DFT (PBE) gives HfZrSi₂O₈ (space group I-4m2) (under biaxial strain of +1% in the (110) plane, other dimensions fixed) (remark: doubtful) an E(ε) − E(0) of 3.092 meV/atom.
DFT (PBEsol) predicts that a 2D slab of WMoS₄ (under an in-plane biaxial strain of +0.5%) has an electron affinity (EA) of 4.29 eV.
PET-OMat-S (machine-learned potential) predicts that RuCo₃Si₈ (space group Cmmm) has a volume per atom of 13.6 Å3/atom.
SevenNet-l3i5 (machine-learned potential) gives PbCd2S3 (space group Imm2) an E_form of -0.54 eV/atom.
DFT (PBE) predicts that Sc₃AlN₄ (space group R-3m) has a B0 of 208 GPa.
DFT (PBEsol) gives HfTiN2 (space group P-6m2) an E_form of -1.85 eV/atom.
PBE+D3(BJ) gives CdI2-type HfSe₂ (-1% uniaxial deformation along [11-20]) a cell length a of 3.712 Å, a unit-cell edge length c of 6.076 Å, a mass per unit volume of 7.753 g/cm^3, a ⟨dNN⟩ of 2.663 Å, a shortest Hf nearest-neighbour distance of 2.663 Å and a maximum first-shell Hf–neighbour separation r_max of 2.671 Å. In experiments on unstrained HfSe2 (P-3m1), the density is 7.46 g/cm³. In experiments on unstrained HfSe2 (hexagonal, P-3m1), a = 3.75 Å.
DFT-LDA predicts that CoV2RuO6 (space group R3) has a D(E) averaged from about 0.2 eV below to about 0.2 eV above EF of 0.609 states/eV per atom, a spin polarisation near the Fermi level of 82.89 % and a maximum spin magnetic moment on a single atom of 1.207 Bohr magnetons.
DFT (PBE) gives Cs₄BiVCl₁₂ (space group P-3m1) a maximum spin magnetic moment on a single atom of 0.429 Bohr magnetons.
MACE-MPA-0 (machine-learned potential) predicts that SrMgCuP₂ (space group P3m1) has a second-order elastic constant C44 of 36.53 GPa, a Poisson's ratio (Voigt–Reuss–Hill average) of 0.248, a longitudinal wave velocity of the polycrystalline aggregate of 5.150 km/s, a polycrystalline shear wave velocity of 2.983 km/s and a θD from the mean sound velocity of 354.9 K.
DFT (PBE) gives a sheet of Hf2TiS3Se3 (+1% biaxial strain in its plane) a lowest Γ-point phonon frequency excluding acoustic modes (imaginary reported as negative) of 51.43 cm⁻¹.
DFT (PBEsol) predicts that InGa₂Al₃N₆ (space group Cm) (+1% uniaxial deformation along [001]) has a volume per atom of 11.6 Å3/atom.
MACE-MPA-0+D3(BJ) (machine-learned potential) predicts that Pb₂ZrTiO₆ (space group Pmm2) has a volume per atom of 14.0 Å3/atom.
Stillinger-Weber (force field) predicts that HgZnS₂ (space group P3m1) (remark: without LO-TO splitting) has a highest phonon wavenumber at q = 0 (without LO–TO splitting) of 449 cm⁻¹.
DFT (PBEsol) predicts that tetragonal zircon BiVO4 (space group I41/amd) (at 9 GPa) (remark: without LO-TO splitting) has a highest phonon wavenumber at q = 0 (without LO–TO splitting) of 907 cm⁻¹. In experiments on BiVO4 (I41/amd) at ambient pressure, the highest zone-centre phonon is 858 cm⁻¹ (Raman).
DFT (PBE) predicts that pyrochlore Lu2Zr2O7 (space group Fd-3m) has a lowest Γ-point phonon frequency excluding acoustic modes (imaginary reported as negative) of -31.29 cm⁻¹.